Calculated properties

We ran SCAN on B1 In1 Sb2 [R3m] and found that its density of states within about 0.2 eV of the Fermi energy is 0.162 states/eV per atom and its average electron speed at the Fermi level is 4.396 10⁵ m/s.

We ran GW (G₀W₀@PBEsol) on ordered GeS0.5Se0.25Te0.25 [Pm] and found that its calculated energy band gap is 0.92 eV.

When scandium orthoaluminate [R3c] ((0001) in-plane biaxial strain of -1.6%) is calculated with rigid-ion Morse (force field), the atomic volume is 9.8 Å3/atom. Experimentally, unstrained ScAlO3 (Pnma) has a volume of 9.30 Å³/atom (293 K, diffraction).

When 2H-WSSe [P63mc] (+2% biaxial strain in the (0001) plane, other dimensions held) is calculated with HSE06@PBE, the calculated energy band gap is 1.25 eV. As measured, WSSe (P3m1) has an optical gap of 1.9 eV (film, 1 layer, 0 K, photoluminescence).

When ordered CdTe0.75Se0.25 [P-43m] ((111) in-plane biaxial strain of -0.5%) is calculated with DFT-PBE, the cell length a is 6.502 angstrom, the calculated density is 5.505 g/cm³, the nearest-neighbor distance averaged over all atoms is 2.767 angstrom, the min. Se–1NN distance is 2.719 angstrom, the maximum distance from Se to its first-shell neighbors is 2.723 angstrom and the strain component in the direction normal to (111) is 0.399 %.

We ran PET-MAD-S 1.6+D3(BJ) (machine-learned potential) on ordered TiPtGe0.5Si0.5 [R3m] ((11-20) in-plane biaxial strain of +2%) and found that its atomic volume is 17.3 Å3/atom.

When O6 Sn1 Sr2 Zr1 [Fm-3m] is calculated with DFT-PBEsol, the atomic volume is 13.7 Å3/atom.

When cristobalite-type boron orthophosphate is calculated with HSE06@PBE, the calculated energy band gap is 9.42 eV.